First-principles data

Q: What does BEEF-vdW give for CaAuAs in P6$_3$mc, hexagonal?
A: The lowest ω$_{opt}$(Γ) (< 0 if imaginary) is 16.72 1/cm.

Q: What does PET-OMat-S (machine-learned potential) give for BaZnS$_2$ in R$\bar{3}$m, rhombohedral?
A: The lowest ω$_{opt}$(Γ) (< 0 if imaginary) is 75.94 1/cm.

Task: estimate the DFT-PBEsol result for CuInSnS$_4$ in I$\bar{4}$, tetragonal (remark: doubtful).
Answer: mean high-frequency relative permittivity 8.840, orientation-averaged phonon thermal conductivity at room temperature 5.709 W/m·K, κ$_L$ (⊥ c, 300 K) 4.924 W/m·K, lattice thermal conductivity in the c direction at room temperature 7.280 W/m·K, average κ$_L$ at room temperature (isotopically pure) 5.785 W/m·K and n$_{avg}$ (long-wavelength limit, mean over directions) 2.973

Q: What does DFT-PBEsol give for Ti$_4$AuC$_2$Sb in P$\bar{6}$m2, hexagonal?
A: The density of states within about 0.2 eV of the Fermi energy is 0.606 states/eV per atom, the Hill shear modulus is 64.45 GPa, the polycrystalline Young's modulus (Hill) is 170.8 GPa, the elastic stiffness c11 is 253.1 GPa, the elastic stiffness c12 is 129.0 GPa and the elastic stiffness c13 is 102.8 GPa.

Task: estimate the RPA@r²SCAN result for rhombohedral potassium niobate (remark: doubtful: it includes the strain energy of another functional's geometry).
Answer: enthalpy of formation -2.70 eV/atom
Experimentally, KNbO3 (orthorhombic perovskite, Amm2) has a formation enthalpy of -1336 kJ/mol (powder, 298 K, oxide melt solution calorimetry with thermochemical cycle).

Q: What does RPA@r²SCAN give for PtIr$_2$Cu$_3$ in P$\bar{6}$m2, hexagonal?
A: The enthalpy of formation is 0.03 eV/atom.

Q: What does hybrid DFT (HSE06) give for Cd3Zn3Te5Se in Cm?
A: The theoretical energy band gap is 1.33 eV.

Q: What does r²SCAN+rVV10 give for NiCoGa$_2$ in P4/mmm, tetragonal?
A: The density of states within about 0.2 eV of the Fermi energy is 0.412 states/eV per atom and the average Fermi velocity is 4.789 10⁵ m/s.

Task: estimate the SCAN result for LaTaNbIr$_2$ in I$\bar{4}$m2, tetragonal (remark: doubtful: it includes the strain energy of another functional's geometry).
Answer: enthalpy of formation -0.76 eV/atom

Task: estimate the hybrid DFT (HSE06) result for PtFe2Pd in P4/mmm (remark: doubtful: the cell and its end members may not have kept one structure).
Answer: excess enthalpy over a mechanical mixture of Pm$\bar{3}$m PtPd$_3$ and Pm$\bar{3}$m PtFe$_3$ -254.8 meV per atom

Q: What does DFT (LDA) give for CoPtMn in Imm2, orthorhombic (remark: doubtful)?
A: The total magnetic moment per atom is 0.22 μ_B/atom.

Q: What does SCAN give for SrPtZnAl$_2$ in I4mm, tetragonal?
A: The theoretical energy band gap is 0.00 eV.